Cu5Er4K3Te10 (Pmn21) was studied in DFT-HSE06 (remark: 4f levels left out), where its computed bandgap energy equals 1.06 eV.
BeAg2SiSe4 (I-4) was studied in an optimally tuned hybrid with spin-orbit coupling, where its computed bandgap energy equals 2.87 eV.
Within evGW0, Cd3ZnS4 (P-43m) is found to have a computed bandgap energy of 2.76 eV.
Within DFT-HSE06, Ra3SrTi4O12 (I4mm) is found to have a computed bandgap energy of 3.35 eV.
Si3TeS2 (P3m1) was studied in rev-vdW-DF2, where its computed bandgap energy equals 0.00 eV.
Ti3SiN2 (P63/mmc) was studied in DFT-PBEsol, where its computed bandgap energy equals 0.00 eV.
PbLi2GeS4 (I-42m) was studied in HSE06+D3, where its computed bandgap energy equals 3.08 eV. Experimentally, it has a band gap of 2.41 eV.
Ga9Mn3Ge (P63/mmc) was studied in DFT-r2SCAN, where its computed bandgap energy equals 0.00 eV.
Within DD-r2SCANH with spin-orbit coupling, HfGeSe3 (Pnma) is found to have a computed bandgap energy of 1.50 eV.
Within r2SCAN+rVV10, In2K2Sb3 (P21/c) is found to have a computed bandgap energy of 1.12 eV.
Within DFT-HSE06, Al2Ba3N4 (Pnna) is found to have a computed bandgap energy of 2.59 eV.
Within QSGW, In2GeTe (I-42d) is found to have a computed bandgap energy of 0.61 eV.
Within GW (G0W0@r2SCAN), InBiTe (Pnma) (start: r²SCAN) is found to have a computed bandgap energy of 1.03 eV.
Within r2SCAN+U, Ni8Sn7Si(BO3)16 (R-3) is found to have a computed bandgap energy of 4.25 eV.
Within DFT-HSE06, TaYbSr2O6 (P21/c) is found to have a computed bandgap energy of 5.15 eV.
TcCd8Hg3Te12 (P1) was studied in DFT-HSE06, where its computed bandgap energy equals 1.03 eV.
Within DFT-HSE06, rocksalt CdSe is found to have a computed bandgap energy of 0.35 eV. In experiments on CdSe (phase not stated), the band gap is 1.7 eV (n-type electrode).
Within an optimally tuned hybrid with spin-orbit coupling, beta-NaFeO2-type GaLiS2 is found to have a computed bandgap energy of 5.12 eV. In the lab, GaLiS2 (Pna21) shows a band gap of 4.15 eV (orthorhombic Pna21, single crystal, optical absorption).
Ga3Ca3N5 (P-1) was studied in r2SCAN+rVV10, where its computed bandgap energy equals 2.24 eV.
HgCd4S5 (I-4) was studied in HSE06+D3, where its computed bandgap energy equals 1.82 eV.
Within DFT-HSE06, HgNa2SiTe4 (C2) is found to have a computed bandgap energy of 1.97 eV.
BaBe2Si2O7 (Pmn21) was studied in r2SCAN+rVV10, where its computed bandgap energy equals 6.65 eV.
Ti5Cs2O11 (C2/m) was studied in DFT-r2SCAN, where its computed bandgap energy equals 3.44 eV.
Within DFT-HSE06, TmPb2SbO6 (C2/c) (remark: 4f levels left out) is found to have a computed bandgap energy of 3.93 eV.
1T-PtS2 (P-3m1) was studied in G0W0 with spin-orbit coupling, where its computed bandgap energy equals 1.81 eV. In experiments on it, the band gap is 0.95 eV.
Within DFT-HSE06, Na3BS3 (C2/c) is found to have a computed bandgap energy of 3.61 eV.
Within r2SCAN+rVV10, Ba3SiI2 (Fddd) is found to have a computed bandgap energy of 0.28 eV.
Within DFT-HSE06, Sn8IrW7O32 (P1) is found to have a computed bandgap energy of 0.92 eV.
Within DFT-HSE06, CaMg2As2 (P-3m1) is found to have a computed bandgap energy of 1.89 eV.
Within DFT-HSE06, GaHg2AgSe4 (I-42m) is found to have a computed bandgap energy of 0.59 eV.
Within DFT-r2SCAN, Zn2SiO4 phase II is found to have a computed bandgap energy of 3.39 eV. Experimentally, Zn2SiO4 (willemite, R-3) has a band gap of 5.4 eV.
CdCu2GeTe2S2 (C2) was studied in r2SCAN+rVV10, where its computed bandgap energy equals 0.44 eV.